Calculations on tin incorporated on the vanadium sublattice (Sn_V) in magnesium vanadium oxide MgV2O6 [C2/m, monoclinic] (substitution level 1/12) with HISS (remark: doubtful: a label or description may not fit the structure that was computed) yield a theoretical widest band gap in the vicinity of the Fermi level of 2.939 eV and a theoretical gap between the highest occupied and lowest unoccupied levels of 2.939 eV.

Calculations on phosphorus incorporated on the gallium sublattice (P_Ga) in chalcopyrite AgGaTe2 (substitution level 1/8) with GGA-PBEsol yield a theoretical widest band gap in the vicinity of the Fermi level of 0.350 eV and a theoretical gap between the highest occupied and lowest unoccupied levels of 0.350 eV. As measured, undoped AgGaTe2 (I-42d) has a band gap of 1.15 eV.

Calculations on a neutral C-on-N antisite in Rb2HgC4N4 [I41/amd] (44-atom cell) with PBEsol+D3(BJ) yield a theoretical widest band gap in the vicinity of the Fermi level of 4.632 eV and a theoretical gap between the highest occupied and lowest unoccupied levels of 0.546 eV.

With PBEsol+SOC, we obtain for tin incorporated on the niobium sublattice (Sn_Nb) in barium strontium niobium oxide Ba3SrNb2O9 [P-3m1, trigonal] (substitution level 1/4) a theoretical widest band gap in the vicinity of the Fermi level of 2.780 eV and a theoretical gap between the highest occupied and lowest unoccupied levels of 0.000 eV.

Calculations on InAl3P2As2 [P3m1] with DD-r2SCANH yield a theoretical widest band gap in the vicinity of the Fermi level of 2.513 eV and a theoretical gap between the highest occupied and lowest unoccupied levels of 2.513 eV.

Calculations on CdSnPAs [I212121] with r2SCAN+D3(BJ) yield a theoretical widest band gap in the vicinity of the Fermi level of 0.434 eV and a theoretical gap between the highest occupied and lowest unoccupied levels of 0.434 eV.

With SOGGA11, we obtain for stannite Cu2ZnGeS4 [I-42m, tetragonal] a theoretical widest band gap in the vicinity of the Fermi level of 0.401 eV and a theoretical gap between the highest occupied and lowest unoccupied levels of 0.401 eV. Experiment gives it a band gap of 2.25 eV (stannite, 300 K, direct).

Calculations on Bi substituting for As in Cu3As2O8 [P-1] (1 in 4) with HSE06 hybrid DFT (remark: not the ground state; doubtful) yield a theoretical widest band gap in the vicinity of the Fermi level of 2.604 eV.

Calculations on cadmium incorporated on the antimony sublattice (Cd_Sb) in α-Cs3Sb2Cl9 [P-3m1, trigonal] (25% Cd doping) with DD-r2SCANH (remark: doubtful) yield a theoretical widest band gap in the vicinity of the Fermi level of 3.019 eV and a total spin moment ms of the cell of 1 Bohr magnetons. As measured, undoped Cs3Sb2Cl9 (P-3m1) has an optical gap of 2.96 eV (powder, absorption edge).

Calculations on a neutral sulfur vacancy (V_S) (3-fold site) in Sr2SiS4 [Ama2, orthorhombic] (28-atom supercell) with r2SCAN0 yield a theoretical widest band gap in the vicinity of the Fermi level of 4.022 eV and a theoretical gap between the highest occupied and lowest unoccupied levels of 4.022 eV. In the lab, Sr2SiS4 (P21/m) shows an optical gap of 4.35 eV (roughly, the onset of absorption, at an unstated temperature, by diffuse reflectance, on a powder).

Calculations on As2Se5 [Fdd2, orthorhombic] with HSE06 hybrid DFT yield a theoretical widest band gap in the vicinity of the Fermi level of 2.763 eV and a theoretical gap between the highest occupied and lowest unoccupied levels of 2.763 eV.

Calculations on In2GaAs2Sb [Pm, monoclinic] with HSE06 hybrid DFT yield a theoretical widest band gap in the vicinity of the Fermi level of 0.310 eV and a theoretical gap between the highest occupied and lowest unoccupied levels of 0.310 eV.